hexagonal W3Co2Al3 intermetallic [P-62m, hexagonal] was studied in DFT (r2SCAN), where its average volume per atom equals 14.3 Å³/atom.
cubic Lu2Si2O7 [Fd-3m, cubic] was studied in hybrid DFT (HSE06), where its theoretical lowest direct band-gap energy E_dir equals 7.201 eV. When Lu2Si2O7 (C2/m) is measured, the optical gap is 7.15 eV (10 K, exciton peak in synchrotron VUV luminescence excitation).
half-Heusler UPtSn was studied in MACE-MPA-0 (machine-learned potential), where its formation enthalpy equals -0.48 eV/atom.
Within PET-OMAD-S (machine-learned potential), monoclinic ZnPbHg6S8 (zinc lead mercury sulfide) [Pm, monoclinic] is found to have a formation enthalpy of -0.27 eV/atom.
monoclinic RbAlP (rubidium aluminum phosphide) [C2/m, monoclinic] (with the lattice vectors of RbInP) was studied in hybrid DFT (HSE06), where its theoretical energy band gap equals 0.95 eV.
Ca2MgPd4Ga3 [P-4m2] was studied in DFT (LDA), where its DOS within ~0.2 eV of E_F equals 0.440 states/eV per atom.
Cu2InGa4 [C2/m] (-1.5% biaxial strain in the (100) plane) was studied in DFT (PBEsol), where its DOS within ~0.2 eV of E_F equals 0.350 states/eV per atom and its mean in-plane normal stress in the tension-positive convention equals -1.627 GPa.
monoclinic C3BrN [P21/m, monoclinic] (2 GPa) was studied in PBEsol+D3(BJ), where its theoretical energy band gap equals 3.26 eV.
orthorhombic PdPtNi4B2 (palladium platinum nickel boride) [Amm2, orthorhombic] was studied in DFT (r2SCAN), where its a-axis lattice constant equals 6.779 Å, its unit-cell parameter b equals 2.946 Å, its unit cell dimension c equals 8.281 Å, its crystal density equals 11.20 g/cm3, its nearest-neighbor distance averaged over all atoms equals 2.087 Å and its shortest Ni–neighbor distance in the first coordination shell equals 2.029 Å.
Within PET-MAD-S 1.6 (machine-learned potential), cubic Ba2TlSbO6 [Fm-3m, cubic] (biaxially strained by -4.5% in the (001) plane) is found to have an E_strain of 56.12 meV per atom and a mean in-plane normal stress in the tension-positive convention of -14.92 GPa.
rhombohedral Ge2O3H2 [R-3, rhombohedral] was studied in GW (G0W0@PBEsol), where its threshold energy for strong absorption (10 per micrometer) equals 7.700 eV, its 589 nm reflectivity equals 5.556 %, its refractive index at 589 nm equals 1.617, its imaginary refractive index (589 nm) equals 0.000, its refractive index at 193 nm equals 1.820 and its imaginary refractive index (193 nm) equals 0.000.
orthorhombic PdAgCuS4 (palladium silver copper sulfide) [Imma, orthorhombic] (6 GPa) was studied in PBEsol+DMFT, where its largest paramagnetic-state d-shell local moment at long times equals 0.042 μB, its max. instantaneous d moment equals 1.004 μB and its quasiparticle mass renormalization equals 1.024.
Within DFT (r2SCAN), rhombohedral Mo15Sn2Se19 (molybdenum tin selenide) [R-3c, rhombohedral] (biaxially strained by -2% in the (0001) plane) is found to have an ε_zz (z normal to the (0001) plane) of 2.178 %.
D019 WCo3 [P63/mmc] (-2.4% biaxial strain in the (0001) plane) was studied in DFT (PBEsol), where its DOS within ~0.2 eV of E_F equals 0.843 states/eV per atom, its spin polarization P close to the Fermi level equals 0.31 %, its largest single-site spin moment (m_max) equals 0.253 μB and its mean in-plane normal stress in the tension-positive convention equals -17.46 GPa.
LiBGeO4 [I-4] (+1% biaxial strain in the (110) plane, other dimensions held) was studied in DFT (PBEsol) (remark: without LO-TO splitting), where its highest Γ-point phonon frequency equals 912 cm⁻¹.
tetragonal Y3MnO (yttrium manganese oxide) [P4/mbm, tetragonal] was studied in hybrid DFT (HSE06), where its theoretical energy band gap equals 0.00 eV.
Within PET-MAD-S 1.6 (machine-learned potential), rhombohedral B3Al5As3P5 [R3m, rhombohedral] is found to have a formation enthalpy of -0.31 eV/atom.
tetragonal Ti5WZn2 intermetallic [I4/mmm, tetragonal] was studied in MS-B86bl, where its DOS within ~0.2 eV of E_F equals 1.371 states/eV per atom.
monoclinic Co2BiAsS2 [P21, monoclinic] was studied in PBEsol+U, where its CBM effective mass equals 1.82 m_0.
Within HSE06+D3, Zr3TiS8 [R-3m] (at 1 GPa) is found to have a theoretical lowest direct band-gap energy E_dir of 1.228 eV.
cubic Sr6TaSe8 (strontium tantalum selenide) [Fm-3m, cubic] was studied in DFT (PBEsol), where its formation enthalpy equals -1.71 eV/atom.
CoPtPdSi3 [P4mm] (at 15 GPa) was studied in DFT (r2SCAN), where its average volume per atom equals 12.1 Å³/atom.
monoclinic Zn2Al2SiGeO8F2 [C2, monoclinic] was studied in DD-PBE0, where its theoretical energy band gap equals 6.70 eV.
trigonal CoNi3Sn2 intermetallic [P-3m1, trigonal] (biaxially strained by -1.2% in the (0001) plane) was studied in r2SCAN+rVV10, where its DOS within ~0.2 eV of E_F equals 0.645 states/eV per atom.
tetragonal LaNd2SnO (lanthanum neodymium tin oxide) [P4/mmm, tetragonal] (biaxially strained by -2% in the (001) plane) was studied in hybrid DFT (HSE06), where its theoretical energy band gap equals 0.00 eV.
Within DFT (r2SCAN), CaSc2O4 [Pnma] (+4.5% uniaxial strain along [010], other dimensions held) is found to have a nearest-neighbor distance averaged over all atoms of 2.157 Å, a shortest Ca–neighbor distance in the first coordination shell of 2.465 Å and a maximum first-shell bond length around calcium of 2.670 Å.
Within TPSS, orthorhombic Hf2SnGeO8 [Pmmm, orthorhombic] (remark: doubtful: it includes the strain energy of another functional's geometry) is found to have a formation enthalpy of -2.61 eV/atom.
Within PBEsol+D3(BJ), CO2 [P42/mnm] is found to have a threshold energy for strong absorption (10 per micrometer) of 8.025 eV, a 589 nm reflectivity of 4.484 %, a refractive index at 589 nm of 1.537, an imaginary refractive index (589 nm) of 0.000, a refractive index at 193 nm of 1.820 and an imaginary refractive index (193 nm) of 0.000. Experiment gives CO2 (solid, Pa-3) a refractive index of 1.41 (at 589 nm).
Within DFT (PBEsol), K4WO5 [I4] is found to have an average volume per atom of 17.5 Å³/atom.
Within DFT (PBEsol), Ba2GaAgO4 [P4/mmm] (remark: doubtful) is found to have a harmonic average of the effective mass of holes over crystal directions of 1.288 m_0.
Within GFN1-xTB (tight binding), trigonal Zr2Pt2Se7Te [P3m1, trigonal] (remark: doubtful: it relaxed to a cell whose proportions differ from the given one's by over 8%) is found to have an average volume per atom of 21.6 Å³/atom.
Within DFT (PBEsol), tetragonal BaAgCuSb2 (barium silver copper antimonide) [P4/nmm, tetragonal] is found to have an elastic stiffness coefficient c33 of 96.05 GPa, an elastic stiffness coefficient c44 of 35.82 GPa, a ν_VRH of 0.309, a longitudinal sound speed in the polycrystalline material of 3.703 km s⁻¹, a transverse elastic wave velocity in the polycrystal of 1.947 km s⁻¹ and a Debye temperature derived from elastic moduli of 224.2 K.